Calculated properties

Calculations on PdNi3Ge4 [Pm, No. 6] with DFT-PBEsol yield a lattice constant a of 5.425 Å, a lattice constant b of 3.470 Å, a lattice constant c of 5.875 Å, a density of 8.605 g/cm³, a mean distance to the nearest neighbour of 2.363 Å and a β of the conventional cell of 90.22 °.
Calculations on Ti2Ni2AlSb [R3m, No. 160] (-0.8% (0001) biaxial strain) with DFT-PBEsol yield a lattice constant a of 4.034 Å, a lattice constant c of 20.17 Å, a density of 6.342 g/cm³, a mean distance to the nearest neighbour of 2.437 Å, a shortest distance from Ti to its first shell of neighbours of 2.368 Å and a longest distance from Ti to its first shell of neighbours of 2.950 Å.
With DFT-PBEsol, we obtain for ZrWAlC [P-6m2, No. 187] (at p = 8 GPa) a lattice constant a of 3.088 Å, a lattice constant c of 13.72 Å, a density of 9.211 g/cm³, a mean distance to the nearest neighbour of 2.320 Å and a mean distance from the Zr site to its 3 nearest neighbours of 2.223 Å.
Experiment gives Zr3Ga2 (P4/mbm) a = 7.349, c = 3.692 Å (diffraction). Calculations on Zr3Ga2 [P4/mbm] with DFT-r2SCAN yield a lattice constant a of 7.329 Å, a lattice constant c of 3.707 Å, a density of 6.891 g/cm³, a mean distance to the nearest neighbour of 2.714 Å, a shortest distance from Zr to its first shell of neighbours of 2.785 Å and a longest distance from Zr to its first shell of neighbours of 3.707 Å.
With DFT-r2SCAN, we obtain for SrMgSe2 [P4/mmm, No. 123] a lattice constant a of 4.211 Å, a lattice constant c of 5.950 Å, a density of 4.248 g/cm³ and a mean distance to the nearest neighbour of 2.975 Å.
Calculations on MnFeCo2 [P2/m, No. 10] (uniaxially strained by +3% along [100]) with DFT-PBE yield a lattice constant a of 2.550 Å, a lattice constant b of 3.985 Å, a lattice constant c of 4.686 Å, a density of 8.090 g/cm³, a mean distance to the nearest neighbour of 2.444 Å and a shortest distance from Fe to its first shell of neighbours of 2.437 Å.
With rev-vdW-DF2, we obtain for Sn3Ge2C [P3m1, No. 156] (-2.4% (0001) biaxial strain) a lattice constant a of 3.452 Å, a lattice constant c of 13.04 Å, a density of 6.333 g/cm³, a mean distance to the nearest neighbour of 2.367 Å, a shortest distance from Ge to its first shell of neighbours of 1.918 Å and a longest distance from Ge to its first shell of neighbours of 2.788 Å.
With DFT (LDA), we obtain for InGaSb2 [Cm] (Cm order with 39% unlike pairs) a lattice constant a of 14.66 Å, a lattice constant b of 4.423 Å, a lattice constant c of 12.55 Å, a density of 5.794 g/cm³, a mean distance to the nearest neighbour of 2.681 Å and a β of the conventional cell of 115.2 °.
Calculations on MnMoAs2Cl2 [Cm, No. 8] (+1.6% (001) biaxial strain) with rev-vdW-DF2 yield a lattice constant a of 11.84 Å, a lattice constant b of 3.347 Å, a lattice constant c of 5.918 Å, a density of 5.264 g/cm³, a mean distance to the nearest neighbour of 2.455 Å and a shortest distance from As to its first shell of neighbours of 2.396 Å.
Calculations on Sc2TeSe [P3m1, No. 156] (uniaxially strained by -1.5% along [1-100]) with PBE+D3(BJ) yield a lattice constant a of 3.804 Å, a lattice constant c of 22.48 Å, a density of 5.196 g/cm³, a mean distance to the nearest neighbour of 2.760 Å, a shortest distance from Te to its first shell of neighbours of 2.791 Å and a longest distance from Te to its first shell of neighbours of 2.913 Å.
With DFT-PBEsol, we obtain for Zn4S3Se [P3m1, No. 156] a lattice constant a of 3.835 Å, a lattice constant c of 12.57 Å, a density of 4.530 g/cm³, a mean distance to the nearest neighbour of 2.334 Å, a shortest distance from Zn to its first shell of neighbours of 2.316 Å and a longest distance from Zn to its first shell of neighbours of 2.438 Å.
With DFT-r2SCAN, we obtain for Ti2TaPd3Si3 [Amm2, No. 38] a lattice constant a of 3.748 Å, a lattice constant b of 11.08 Å, a lattice constant c of 6.440 Å, a density of 8.448 g/cm³, a mean distance to the nearest neighbour of 2.499 Å and a shortest distance from Ta to its first shell of neighbours of 2.641 Å.